Computed values

Crystal  Space group  Case  Method  Remark  Result  experiment
tetragonal LiAgCrO$_{4}$  I$\bar{4}$  -  RS-DDH  -  calculated smallest direct gap 4.060 eV; median energy of the optical transitions 7.601 eV  -
monoclinic InAl$_{3}$N$_{3}$Sb  Cm  -  HSE06 hybrid DFT  -  density of states within about 0.2 eV of the Fermi level 0.114 states/eV per atom  -
rhombohedral CuNiO$_{2}$  R$\bar{3}$m  -  MS0  -  density of states within about 0.2 eV of the Fermi level 0.423 states/eV per atom; mean Fermi velocity 2.782 10⁵ m/s; spin polarisation near the Fermi level 100 %; largest spin moment on one atom 1.156 μB  -
tetragonal ordered Mg$_{0.5}$Hg$_{0.5}$PbAs$_{2}$  I$\bar{4}$  lattice parameters set to MgHgSn$_{2}$As$_{4}$ values  DFT (PBEsol)  -  shear modulus (Hill average) 15.84 GPa; Young's modulus (Hill average) 43.69 GPa; elastic constant C11 72.98 GPa; elastic constant C12 55.01 GPa; elastic constant C13 53.33 GPa; elastic constant C33 72.29 GPa  -
orthorhombic B$_{3}$P$_{2}$As  Pmm2  under 16 GPa  GFN1-xTB (tight binding)  -  volume 11.4 Å³/atom  -
orthorhombic ordered Cs$_{1.5}$Rb$_{0.5}$IrClBr$_{5}$  Pmm2  under 8 GPa  DFT (PBEsol)  doubtful: the smearing may have much effect on the result  net magnetic moment 0.04 μB/atom  -
rhombohedral Mn$_{3}$Fe$_{2}$Co$_{2}$  R3m  -  HSE06 hybrid DFT  -  density of states within about 0.2 eV of the Fermi level 0.899 states/eV per atom  -
tetragonal O  P4$_{2}$/mnm  -  sX-LDA  -  largest spin moment on one atom 0.896 μB  -
tetragonal NaCa$_{2}$GaO$_{4}$  I$\bar{4}$2m  -  DFT (PBEsol)  -  elastic constant C44 30.41 GPa  -
monoclinic Ba$_{3}$Sr$_{2}$CdO$_{6}$  C2  -  r2SCAN meta-GGA  -  volume 18.7 Å³/atom  -
Co2NiPd3  P3m1  on the lattice of Co2NiCu3  MGGAC  -  density of states within about 0.2 eV of the Fermi level 0.873 states/eV per atom; spin polarisation near the Fermi level -65.51 %; largest spin moment on one atom 2.030 μB  -
monoclinic BaCuBiS$_{3}$  P2$_{1}$/m  -  MACE-MPA-0 (machine-learned potential)  -  bulk modulus 45 GPa  -
triclinic C$_{6}$H$_{12}$Se$_{2}$  P$\bar{1}$  under 1 GPa  HSE06+D3  -  calculated smallest direct gap 2.854 eV  -
tetragonal Zn$_{3}$WN$_{4}$  I$\bar{4}$2m  -  r2SCAN meta-GGA  -  mean electron effective mass 0.67 m_e  -
BaS  P63/mmc  -  DFT (PBEsol)  -  volume 31.4 Å³/atom  BaS (Fm-3m): volume 32.58 Å³/atom (diffraction)
monoclinic PbGe$_{3}$SSe$_{3}$  Cm  -1.5% uniaxial strain parallel to [010]  HSE06 hybrid DFT  -  calculated smallest direct gap 0.858 eV; energy relative to the unstrained cell 0.997 meV/atom; uniaxial stress, positive in tension -0.855 GPa  -
rhombohedral ScTi$_{2}$MnO$_{6}$  R3  -  HSE06 hybrid DFT  doubtful: the run may have ended in a false, metastable or unconverged electronic or spin state  net magnetic moment 0.40 μB/atom  -
orthorhombic Ga$_{2}$ZnN  Cmcm  -  r2SCAN meta-GGA  -  density 6.756 g/cm³; mean distance to the nearest neighbour 2.164 Å; lattice constant a 3.012 Å; lattice constant b 15.05 Å; lattice constant c 4.748 Å; mean distance from the Ga site to its first shell of neighbours 2.221 Å  -
Zr2TiS2Se4  P3m1  -  r²SCAN+D3(BJ)  -  lattice constant a 3.672 Å; lattice constant c 18.03 Å; density 4.813 g/cm³; mean distance to the nearest neighbour 2.602 Å  -
orthorhombic Ca$_{4}$Pt$_{4}$AlCd  Pmmm  -  MS-B86bl  doubtful  density of states within about 0.2 eV of the Fermi level 0.354 states/eV per atom  -
monoclinic BaCaV$_{2}$O$_{7}$  C2  -  PET-OMAD-S (machine-learned potential)  -  lowest optical phonon at the zone centre (negative if imaginary) 41.27 cm⁻¹  -
B4P3As  I-42m  -  GFN1-xTB (tight binding)  -  transverse speed of sound in a polycrystal 6.094 km/s; elastic Debye temperature 866.4 K  -
monoclinic Au$_{2}$InBi$_{2}$  P2$_{1}$/m  -  rMS-RPBEl  doubtful  density of states within about 0.2 eV of the Fermi level 0.349 states/eV per atom  -
tetragonal Sc$_{3}$PdNi$_{2}$  P4/mmm  -  MACE-MPA-0 (machine-learned potential)  -  elastic constant C44 40.88 GPa; Poisson's ratio (Hill average) 0.325; longitudinal speed of sound in a polycrystal 5.247 km/s; transverse speed of sound in a polycrystal 2.674 km/s; elastic Debye temperature 349.2 K  -